DFT results

Calculations on FeLiP2O7 (20-1) (C2, No. 5) with r2SCAN+U yield a surface energy per unit area of 0.94 J m⁻².

Calculations on IrNiBa2O6 (0001) (R-3m, No. 166) with DFT (r2SCAN) yield a surface energy per unit area of 0.89 J m⁻².

Calculations on Tc8Sr7O24 (P-4m2, No. 115) with DFT (r2SCAN) yield a net spin moment of 0.00 μB per atom.

With DFT (r2SCAN), we obtain for Hf3MnN3 (P4/nmm, No. 129) a modulus of rigidity of 148 GPa and a Young modulus of 366 GPa.

With DFT (r2SCAN), we obtain for Si4C3NF (Pnma, No. 62) a volume of 11.1 Å3/atom.

With DFT (r2SCAN), we obtain for Li2Hg2O4 (P-1, No. 2) a net spin moment of 0.00 μB per atom.

Calculations on HgSiSF6 (P-1, No. 2) (nonmagnetic calculation) with DFT (r2SCAN) yield a calculated Eg of 0.98 eV.

With DFT (PBEsol), we obtain for full-Heusler SnTiCo2 a volume of 13.5 Å3/atom. As measured, it has a volume of 13.96 Å³/atom (diffraction).

Calculations on MoCoSrN3 (P21/c, No. 14) with DFT (r2SCAN) (remark: the magnetic order is undecided) yield a maximum local magnetic moment of 1.41 μB and a magnetic polarization J of 0.00 T.

With DFT (r2SCAN), we obtain for Al9MnSi2 (01-13) (P-3m1, No. 164) a work function φ of 4.18 eV.

With DFT (r2SCAN), we obtain for GaPtSc (101) (Pnma, No. 62) a work function φ of 3.81 eV.

Calculations on Bi2InCdRb (P2/m, No. 10) with r2SCAN+rVV10 yield a net spin moment of 0.00 μB per atom.

Calculations on ThAl2YO5N (Pmc21, No. 26) with hybrid DFT (HSE06) yield a calculated Eg of 4.81 eV.

Calculations on InCdIr (Pmmm, No. 47) with r2SCAN+rVV10 yield a volume of 20.9 Å3/atom.

With DFT (r2SCAN), we obtain for GaAuSiF6 (P3, No. 143) a volume of 15.2 Å3/atom.

With DFT (r2SCAN), we obtain for Nb16Ba3O23 (Cmmm, No. 65) a modulus of rigidity of 108 GPa and a Young modulus of 273 GPa.

Calculations on Y2Sr2O5 (Pbam, No. 55) with DFT (r2SCAN) yield a volume of 15.5 Å3/atom.

With derived from r2SCAN and from the RPA on formation and cohesion (on r2SCAN's orbitals), we obtain for Al4PtRh3 (P4/mmm, No. 123) a RPA heat of formation per unit volume of 12.61 kJ/cm³.

With a test of r2SCAN's magnetic order (no splitting calculated), we obtain for Gd3RuO7 (Cmc21) (remark: not an altermagnet) a HSE06 mean altermagnetic band splitting of 0.000 eV.

Calculations on IrGa2O6 (0001) (P312, No. 149) with DFT (r2SCAN) yield a surface energy per unit area of 0.76 J m⁻².

Calculations on RuCo5La4 (C2/m, No. 12) with DFT (r2SCAN) yield a modulus of rigidity of 16 GPa and a Young modulus of 44 GPa.

Calculations on akimotoite (MgSiO3) (R-3) with DFT (PBEsol) yield a density ρ of 3.77 g/cm³ and a formation energy ΔEcp relative to the most competing phases of 58 meV per atom. Measurements on it find a density of 3.82 g/cm³ (ilmenite, single crystal).

With DFT (r2SCAN), we obtain for MgO (Pa-3) an enthalpy of formation of -2.62 eV per atom. Experiment gives MgO (fcc, Fm-3m) a formation enthalpy of -3.1188 eV/atom (298 K).

With r2SCAN+rVV10, we obtain for rock-salt GeSe a density ρ of 5.76 g/cm³, a formation energy ΔEcp relative to the most competing phases of 76 meV per atom, an E_coh of 3.55 eV per atom and a N(EF) of 0.00 per eV per atom. Experiment gives GeSe (Pnma) a cohesive energy of 642 kJ/mol (heats of formation). Experiment gives GeSe (orthorhombic, Pnma) a density of 5.529 g/cm³.

With DFT (r2SCAN), we obtain for GaInMn6Zr2Hf2 (P-3m1, No. 164) a formation energy ΔEcp relative to the most competing phases of 49 meV per atom, an E_coh of 4.30 eV per atom and a N(EF) of 0.73 per eV per atom.

With DFT (r2SCAN), we obtain for ε-In2S3 a net spin moment of 0.00 μB per atom.

Calculations on CrCaO3 (P4/mbm, No. 127) with r2SCAN+U yield a maximum local magnetic moment of 1.61 μB, a magnetic polarization J of 0.00 T and a lowest energy among non-FM spin configurations, referenced to FM of -50 meV per magnetic atom. In the lab, CrCaO3 (perovskite, Pnma) shows an ordered moment of 1.2 μB (for Cr, quoted experimental value).

Calculations on Tc3TiO12 (R3m, No. 160) with DFT (r2SCAN) yield a density ρ of 4.09 g/cm³, a formation energy ΔEcp relative to the most competing phases of 99 meV per atom, an E_coh of 5.25 eV per atom and a N(EF) of 0.24 per eV per atom.

With DFT (r2SCAN), we obtain for SnPb3AuKRbCs (Pc, No. 7) a net spin moment of 0.00 μB per atom.

With r2SCAN+U+rVV10, we obtain for FeCl2 (P-3m1, No. 164) a volume of 21.6 Å3/atom. When FeCl2 (R-3m) is measured, the volume is 21.91 Å³/atom (diffraction).

With the learned potential PET-OMATPES, at its own relaxed structure and not DFT's, we obtain for CrF3 (R-3) a volume after relaxation with a machine learning potential of 12.66 Å3/atom, a MLFF-predicted E_form after MLFF relaxation of -3.037 eV per atom and an energy relative to competing phases from a machine-learning potential at its own optimized geometries of 98 meV per atom. As measured, CrF3 (R-3c) has a formation enthalpy of -265.2 kcal/mol (298 K).

With DFT (r2SCAN), we obtain for V2Sc5BeLiN8 (P2/m, No. 10) an enthalpy of formation of -1.70 eV per atom.